First-principles data

With vdW-DF3-opt2, we obtain for Tl2O3 [Ia-3] a calculated band gap of 0.0 eV. As measured, Tl2O3 (Ia-3) has a band gap of 1.4 eV.
Calculations on RbSc(SeO3)2 [#186] (on the r2SCAN structure) with B3LYP yield a calculated band gap of 6.2 eV. In the lab, RbSc(SeO3)2 (P63mc) shows an optical gap of 4.9 eV (298 K, UV-vis diffuse reflectance).
Calculations on diaspore (aluminium oxide hydroxide) with r2SCAN0 yield a calculated band gap of 9.1 eV.
With revTPSS, we obtain for hydrophilite (calcium dichloride) a calculated band gap of 5.7 eV. As measured, it has a band gap of 10.5 eV (single crystal, XPS and quantum yield).
With G0W0 from r2SCAN, we obtain for Na2ZnGe2S6 [Cc] (on the r2SCAN structure) a calculated band gap of 4.2 eV. Measurements on it find a band gap of 3.25 eV.
With mTASK, we obtain for Cs2Sb [Pnma] (on the r2SCAN+rVV10 structure) a calculated band gap of 2.0 eV.
With r2SCANh, we obtain for zinc selenite (ZnSeO3) [#61] a calculated band gap of 5.6 eV.
Calculations on zinc-blende CdTe [F-43m] (on the r2SCAN+rVV10 structure) with HSE yield a calculated band gap of 1.5 eV. Experiment gives CdTe (F-43m) a band gap of 1.5 eV (sphalerite, at Γ).
With r2SCAN0, we obtain for dicadmium stannate (Cd2SnO4) [#55] a calculated band gap of 3.3 eV.
With r²SCAN, we obtain for Ag2GeS3 [#36] a calculated band gap of 0.9 eV. Measurements on Ag2GeS3 (Cmc21) find a band gap of 1.98 eV (optical absorption edge).
With G0W0 from r2SCAN, we obtain for Cs2CdGe3Se8 [#19] (on the r2SCAN+rVV10 structure) a calculated band gap of 2.9 eV. In experiments on it, the band gap is 2.49 eV (orthorhombic).
With LC-ωPBE, we obtain for CuSO4·5H2O [#2] (on the r2SCAN+rVV10 structure) a calculated band gap of 10.0 eV.